DFT results

crystal & symmetry & case & theory & remark & result & observed \\
\hline
ordered PtGe0.5Si0.5 & Pmc21, no. 26 & - & GGA-PBE & - & volume 16.2 Å^3/atom & - \\
ordered HgS0.5Se0.5 & P3m1, no. 156 & (11-20)-oriented surface, film 8.5 angstroms in thickness & GGA-PBE & - & ionization potential 5.53 eV & - \\
PtLiF6 & R-3, no. 148 & neutral F interstitial, 32-atom cell, μ_i = μ_i(pure element) & GGA-PBEsol & - & defect formation enthalpy ΔH_f 1.30 eV & - \\
ordered Ge0.5Si2Sn0.5C2 & Cm, no. 8 & - & GGA-PBE & - & density of electronic states g(E) within roughly 0.4 eV on either side of the Fermi level 0.132 states/eV per atom & - \\
Al9Cu2Ni2Ti2 & P3m1, no. 156 & Co at the Ni position (next to 8 Al and 3 Ti), with 25% cobalt & GGA-PBE & - & density of electronic states g(E) within roughly 0.4 eV on either side of the Fermi level 0.462 states/eV per atom & - \\
CoFe & - & (110)-oriented slab, roughly 8 Å in thickness, outermost Co sites occupied by Mo & GGA-PBE & - & workfunction 4.74 eV & - \\
VTa2C3 & Immm, no. 71 & (010)-oriented surface, film 10.9 angstroms in thickness & r²SCAN & - & workfunction 3.79 eV & - \\
C & Fd-3m & (110) surface, 12.6 Å film, hydrogen-capped & PBE0@PBE & - & calculated energy gap 3.40 eV & bulk C (diamond, Fd-3m): band gap = 5.5 eV \\
La3Cs3Si2I4 & Cc, no. 9 & Hf at the La position (site 1 of 3), 1 in every 6 substituted & GGA-PBEsol & - & M_tot per cell 1 Bohr magnetons; largest local magnetic moment (spin contribution) 0.172 Bohr magnetons & - \\
Ru2LaSi2 & I4/mmm, no. 139 & (100)-oriented surface, film 8.4 angstroms in thickness & GGA-PBE & doubtful: it includes the strain energy of another functional's geometry & surface energy per unit area 1.96 J/m2 & - \\
HfTiS2Se2 & Pm & sheet, 2 layers & r²SCAN+rVV10 & - & ionization potential 5.68 eV & - \\
ordered Ta0.5Nb0.5P & Cm, no. 8 & neutral missing Nb atom (site 2 of 3), 36-atom cell, μ_i = μ_i(pure element) & GGA-PBEsol & - & defect formation enthalpy ΔH_f 4.72 eV & - \\
ZrCaO3 & P3m1, no. 156 & - & MACE-MPA-0 (machine-learned potential) & without LO-TO splitting & maximum zone-center phonon frequency (no LO-TO splitting) 590 1/cm & - \\
Al2GaSb3 & Imm2, no. 44 & (010)-oriented surface, film 13.1 angstroms in thickness & r²SCAN & - & surface energy per unit area 0.68 J/m2 & - \\
β-TiCl3 & - & neutral missing Ti atom, 24-atom simulation cell, Ti-rich chemical potentials & PBE+D3(BJ) & - & defect formation enthalpy ΔH_f 2.46 eV & - \\
EuS & Fm-3m, no. 225 & (001)-oriented surface, film 11.4 angstroms in thickness & GGA-PBEsol & doubtful & density of electronic states g(E) within roughly 0.2 eV on either side of the Fermi level 0.874 states/eV per atom; spin polarization near E_F 81.50 % & - \\